First-principles data

[GFN1-xTB (tight binding)] Al4P2AsSb in P-42m: bulk modulus = 61 GPa
[DFT (PBEsol)] Li2AgCd in F-43m, No. 216: bulk modulus = 49 GPa
[PBE+D3(BJ)] HgZnSe2 in R3m, No. 160: bulk modulus = 54 GPa
[DFT (PBEsol)] ScAlP2 in P3m1, No. 156: bulk modulus = 73 GPa
[PET-OMAD-S (machine-learned potential)] Pb2ZnS2Se in P3m1: bulk modulus = 62 GPa
[r2SCAN meta-GGA] elemental silicon-I: bulk modulus = 97 GPa; vs experiment: bulk modulus = 98 GPa (isothermal)
[DFT-LDA] tungsten triselenide in P6/mmm, No. 191: bulk modulus = 63 GPa
[PET-OMAD-S (machine-learned potential)] YAlN2 in C2/m, No. 12: bulk modulus = 130 GPa
[PET-OMAD-S+D3(BJ) (machine-learned potential)] BaK2S2 in P-3m1: bulk modulus = 31 GPa
[MACE-MPA-0 (machine-learned potential)] Li2TiWO6 in R3, No. 146: bulk modulus = 103 GPa
[DFT-LDA] Sc2SeTe2 in R-3m, No. 166: bulk modulus = 36 GPa
[MACE-MPA-0 (machine-learned potential)] MgZn2Te3 in P3m1, No. 156: bulk modulus = 42 GPa
[Stillinger-Weber (force field)] 4H-zinc monosulfide, starting from the P63mc structure: bulk modulus = 80 GPa; vs experiment: ZnS (phase not stated): bulk modulus = 76.9 GPa
[r2SCAN meta-GGA] CdZnSb4 in F222, No. 22: bulk modulus = 36 GPa
[PET-OMat-S (machine-learned potential)] W2GeSiO8 in Cmm2, No. 35: bulk modulus = 224 GPa
[MACE-MPA-0 (machine-learned potential)] BaCaHf2O6 in Pm (remark: doubtful): bulk modulus = 142 GPa
[DFT (PBEsol)] Sn3SSe2 in P-3m1, No. 164, keeping the Pb3SSe2 lattice: bulk modulus = 41 GPa
[PET-OMat-S (machine-learned potential)] PbSiGe2 in P1, No. 1, P1 configuration, 58% heteroatomic pairs: bulk modulus = 48 GPa
[PET-OMat-S (machine-learned potential)] MgYGaSnN4 in Pm, No. 6: bulk modulus = 118 GPa
[DFT (PBEsol)] LaSc2N3 in P-3m1, No. 164: bulk modulus = 170 GPa
[MACE-MPA-0 (machine-learned potential)] HfZr4TiN6 in Pm, No. 6: bulk modulus = 256 GPa
[PET-OMat-S (machine-learned potential)] Zn2VAsO7 in C2/m, No. 12, C2/m configuration, 100% heteroatomic pairs: bulk modulus = 110 GPa
[DFT (PBEsol)] CaPbHf2O6 in P4/mmm, No. 123: bulk modulus = 179 GPa
[optB88-vdW] L12 Pt3Sn: bulk modulus = 199 GPa
[PET-OMat-S (machine-learned potential)] SiTeO4 in Cmmm, No. 65: bulk modulus = 181 GPa
[r2SCAN meta-GGA] NbP in I41md: bulk modulus = 195 GPa; vs experiment: bulk modulus = 207 GPa (synchrotron XRD in a diamond anvil cell)
[SevenNet-0 (machine-learned potential)] silver subfluoride (Ag2F) in P-3m1, No. 164: bulk modulus = 89 GPa
[PBEsol+D3(BJ)] Ag2AlGaS4 in I-4, No. 82: bulk modulus = 80 GPa
[PET-OMat-S (machine-learned potential)] RhNi2Ag in P3m1, No. 156: bulk modulus = 164 GPa
[MACE-MPA-0 (machine-learned potential)] CaIn2C2 in P2/m, No. 10: bulk modulus = 66 GPa
[PET-MAD-S 1.6 (machine-learned potential)] Ti2NbCN2 in Imm2, No. 44: bulk modulus = 259 GPa
[PET-OMat-S+D3(BJ) (machine-learned potential)] ScGa2Al2N5 in P1: bulk modulus = 221 GPa